First-principles data

| Crystal | Space group | System | Theory | Remark | Result | measured |
|---|---|---|---|---|---|---|
| Pt3Al | P4/mbm | Sn atom occupying an Al lattice site, 1 in every 8 substituted | rMS-RPBEl | - | density of states within about 0.4 eV of the Fermi level 0.492 states/eV per atom | - |
| PtAu2 | P-3m1 | (10-11) surface, 11.6 Å film | TM | - | work function 5.3 eV | - |
| BaSrLaTaO6 | Cm | - | MS0 | doubtful | mean electron mass 0.91 electron masses | - |
| VPt3S8 | P-3m1 | - | LDA | - | density of states within about 0.4 eV of the Fermi level 0.279 states/eV per atom; spin polarisation near the Fermi level 60.54 %; largest spin moment on one atom 1.179 μB | - |
| Ti8MoWRh6 | I4/mmm | - | r2SCAN | - | density of states within about 0.4 eV of the Fermi level 0.871 states/eV per atom; energy of mixing from Ti4MoRh3 and Ti4WRh3 in the P4/mmm structure 1.019 meV/atom | - |
| Au5Cu3Sn8 | P-3m1 | Si atom occupying a Sn lattice site (site 4 of 4), 1 in every 24 substituted | PET-MAD-S 1.6 (machine-learned potential) | - | substitution energy 0.7 eV | - |
| SnMoSe3Te | P3m1 | - | HSE06 | - | density of states within about 0.4 eV of the Fermi level 0.098 states/eV per atom | - |
| Hf2VPtN | P4/mmm | neutral Hf-on-vanadium antisite, 30 atoms per supercell, pure elements as reference | TM | doubtful: it includes the strain energy of another functional's geometry | defect formation energy 0.2 eV | - |
| EuBi2O4Br | P4/mmm | Ca atom occupying a Eu lattice site, 1 in every 4 substituted | SevenNet-0 (machine-learned potential) | - | substitution energy 1.1 eV | - |
| BaZnGa | P6_3/mmc | Sr atom occupying a Ba lattice site, 1 in every 8 substituted | HISS | - | density of states within about 0.4 eV of the Fermi level 0.689 states/eV per atom | - |
| Ti4AlC2S (11-20) surface | P-6m2 | film 6.2 angstroms in thickness | LDA | - | work function 3.7 eV | - |
| YGaGe | P3m1 | - | r2SCAN | - | lattice constant a 4.103 Å; lattice constant c 4.326 Å | - |
| Ta2MoCo | P4/mmm | - | PBEsol | without LO-TO splitting | top optical phonon 252 cm⁻¹ | - |
| TaMo10 | C2/m | neutral Mo-site vacancy (site 4 of 5), tantalum-rich, 33 atoms/cell | r2SCAN | - | defect formation energy 3.5 eV | - |
| CaPdBi | - | (110) film, about 7 Å thick, with Sr for the outermost Ca | r2SCAN | - | work function 3.2 eV | - |
| Ti2Al | I4/mmm | Cd atom occupying an Al lattice site, 1 in every 9 substituted | r2SCAN+SOC | - | density of states within about 0.4 eV of the Fermi level 0.767 states/eV per atom | - |
| Ca2PtSi | P2_1/m | - | PBEsol | - | lattice constant a 5.456 Å; lattice constant b 4.296 Å; lattice constant c 8.332 Å; density 5.282 g/cm³; mean distance to the nearest neighbour 2.658 Å; β of the conventional cell 102.4 ° | - |
| Sc4GaN3 | P6_3/mmc | W atom occupying a Sc lattice site (3-fold site), 3.12% W substitution | r2SCAN+SOC | - | density of states within about 0.4 eV of the Fermi level 0.205 states/eV per atom | - |
| Sc5Ru4In | P4/mmm | (101) surface, 6.3 Å film | HISS | doubtful: it includes the strain energy of another functional's geometry | surface energy 2.1 J/m² | - |
| PtAg5 (10-10) surface | P-62m | film 8.5 angstroms in thickness | PBEsol | - | surface energy 1.2 J/m² | - |
| Ba3AlO5 | I4/mcm | Zn atom occupying an Al lattice site, 1 in every 8 substituted | PBEsol | - | substitution energy 5.8 eV | - |
| AgCu3Zn4 | P4/mmm | neutral Zn-on-Cu antisite (site 3 of 3), 32-atom cell, from the pure elements | HSE06 | doubtful: it includes the strain energy of another functional's geometry | defect formation energy 0.3 eV | - |
| Ba2Ag | P-3m1 | (10-10) surface, 12.3 Å film | r2SCAN+SOC | - | surface energy 0.4 J/m² | - |
| La2Zn6Ge3 (10-10) surface | P-62m | film 13.2 angstroms in thickness | r2SCAN+SOC | - | density of states within about 0.2 eV of the Fermi level 0.342 states/eV per atom | - |
| Pb2CdSe2Te | P-3m1 | - | r2SCAN | - | lattice constant a 4.334 Å; lattice constant c 10.64 Å | - |
| Mg2ZnNiO4 | Cmmm | - | LDA | not the ground state; doubtful: it includes the strain energy of another functional's geometry | energy of formation -2.0 eV per atom | - |
| AgAlTe2 | P-4m2 | - | HSE06 | - | computed band gap 1.5 eV | AgAlTe2 (I-42d): band gap 2.27 eV (300 K, room-temperature measurement quoted from Tell et al.) |
| Sr2ScSbO6 | I4/m | - | HSE06 | - | computed widest gap near the Fermi level 5.644 eV; computed gap between filled and empty levels 5.644 eV | - |
| Ag3PS4 | Pmn2_1 | Se atom occupying a P lattice site, 1 in every 4 substituted | r2SCAN | - | mean distance from the doped site to its 4 nearest neighbours 2.358 Å; change in volume per atom -0.064 % | - |
| hexagonal Sb2Te | - | Cd atom occupying a Sb lattice site (site 3 of 3), 1 in every 24 substituted | PET-OMat-S (machine-learned potential) | doubtful: it includes the strain energy of another functional's geometry | substitution energy 0.6 eV | - |
| Ca4Au5In | P4/mmm | neutral Au-on-Ca antisite (14-fold site), 40-atom host supercell | r2SCAN | - | mean outward shift of the defect site's first shell of neighbours -0.069 Å; largest shift of a host atom 0.139 Å | - |
| CaMgSb2 | - | (100) surface slab, film thickness ca. 9 Å, Miller indices {100} referred to the underlying tetragonal lattice | optPBE-vdW | - | electron affinity 3.8 eV | - |